Calculated properties

α-P$_{4}$S$_{5}$
functional: PET-OMAD-S+D3(BJ) (machine-learned potential)
remark: without LO-TO splitting
highest-frequency Γ mode without LO–TO splitting: 636 1/cm

KNaSr$_{2}$Br$_{6}$ [R3]
functional: r2SCAN
remark: without LO-TO splitting
highest-frequency Γ mode without LO–TO splitting: 148 1/cm

Ag3AlGa2O6 [C2/m], +2% uniaxial strain along [001], other dimensions held
functional: PBEsol
remark: without LO-TO splitting
highest-frequency Γ mode without LO–TO splitting: 634 1/cm

famatinite (Cu$_{3}$SbS$_{4}$)
functional: SevenNet-l3i5 (machine-learned potential)
remark: without LO-TO splitting
highest-frequency Γ mode without LO–TO splitting: 306 1/cm
lab value: Cu3SbS4 (I-42m): highest zone-centre phonon 344 cm⁻¹ (film, Raman)